DFT (PBE) run on CGeSnV in P4̄m2 finished: net magnetization = 0.25 Bohr magnetons per atom
DFT (PBEsol) run on N₅Ti₂VZr₂ in R3m, +3% shear deformation between [112̄0] and [0001] finished: average distance from each atom to its closest neighbor = 2.120 Å, min. Ti–1NN distance = 2.085 Å, largest Ti–ligand distance in the first coordination shell = 2.175 Å
DFT-LDA run on ordered Cd₀.₇₅Zn₀.₂₅Se₀.₂₅Te₀.₇₅ in R3m, P = 1 GPa finished: CBM effective mass = 0.06 mₑ
revPBE run on Li₂O₆TaV in R3 finished: average volume per atom = 10.7 Å^3/atom
PET-OMat-S (machine-learned potential) run on ordered W₀.₇₅Mo₀.₂₅Ge₀.₅Si₁.₅ in C2/m, (100) in-plane biaxial strain of -2% finished: average volume per atom = 13.7 Å^3/atom
DFT (PBEsol) run on ordered PbZr₀.₅Ti₀.₅O₃ in Pmm2 finished: computed band-gap energy = 2.27 eV
rigid-ion Morse (force field) run on Al2O3 in R3m, -1% biaxial strain in the (0001) plane (remark: without LO-TO splitting) finished: highest phonon wavenumber at q = 0 (without LO–TO splitting) = 890 1/cm [measured: unstrained Al2O3 (corundum, R-3c): highest zone-centre phonon = 751 cm⁻¹ (ceramic, Raman backscattering)]
DFT (PBE) run on ordered HgGa₀.₅Al₀.₅O₂ in P3̄m1 (remark: doubtful) finished: DOS within ~0.2 eV of EF = 0.454 states/eV per atom
DFT (r2SCAN) run on AuCu3Sn4 in C2, +1% biaxial strain in the (001) plane finished: DOS within ~0.4 eV of EF = 0.313 states/eV per atom, strain energy per atom = 1.698 meV atom⁻¹, mean in-plane normal stress in the tension-positive convention = 1.263 GPa
HSE06@PBE run on Al₂GaIn₃Se₆, nanosheet, +1.5% uniaxial strain along the shortest lattice vector finished: computed smallest valence-to-conduction band gap at the same k-point = 2.369 eV
B3LYP run on La₂Na₂O₁₀Zr₃ in I4/mmm finished: computed smallest valence-to-conduction band gap at the same k-point = 5.376 eV
WC run on Hf₂S₆Zr, nanosheet finished: hole effective mass (harmonic mean over directions) = 0.245 mₑ
DFT (PBE) run on Sc2Ni12P7 in P-6 finished: net magnetization = 0.00 Bohr magnetons per atom
HSEsol run on ordered Hf₀.₅Ti₀.₅O₂ in I4̄m2, (001) in-plane biaxial strain of +1.6% finished: computed smallest valence-to-conduction band gap at the same k-point = 3.955 eV
SevenNet-l3i5 (machine-learned potential) run on Ga₃Zn in Pm3̄m finished: average volume per atom = 18.1 Å^3/atom
SCAN run on C₅Si₃Ti₂ in P3m1 (remark: doubtful: it includes the strain energy of another functional's geometry) finished: E_form = -0.26 eV atom⁻¹
LAK run on S₄Se₄Sn₃Zr in P3m1, (0001) in-plane biaxial strain of +1.2% finished: hole effective mass (harmonic mean over directions) = 0.330 mₑ
DFT (PBE) run on half-Heusler BiMgNi finished: average volume per atom = 20.6 Å^3/atom
DFT-LDA run on IMgScSe₂ in I4̄m2 finished: average volume per atom = 28.0 Å^3/atom
DFT (PBE) run on Ge₂NbO₆Sc in Amm2 finished: CBM effective mass = 1.10 mₑ
PBE+D3(BJ) run on MoS₄Sn in Cm, uniaxial [010] strain of +1.6%, laterally clamped finished: average distance from each atom to its closest neighbor = 2.442 Å, min. Mo–1NN distance = 2.367 Å, largest Mo–ligand distance in the first coordination shell = 2.461 Å
HSE06@PBE run on HfO₄Sn in R3̄m, P = 15 GPa finished: computed smallest valence-to-conduction band gap at the same k-point = 4.751 eV
DFT (PBEsol) run on tetragonal GeO₂, uniaxial strain ε = +1% along [001] finished: a-axis length = 4.408 Å, unit cell dimension c = 2.912 Å, crystal density = 6.141 g/cm^3, average distance from each atom to its closest neighbor = 1.892 Å, min. Ge–1NN distance = 1.892 Å, largest Ge–ligand distance in the first coordination shell = 1.909 Å [measured: unstrained GeO2 (rutile, P42/mnm): a = 4.395, c = 2.859 Å; unstrained GeO2 (tetragonal, P42/mnm): density = 6.229 g/cm³]
DFT (PBE) run on Ta3NbC4 in Cmmm, -1.5% uniaxial strain along [001] (remark: doubtful) finished: strain energy per atom = 4.148 meV atom⁻¹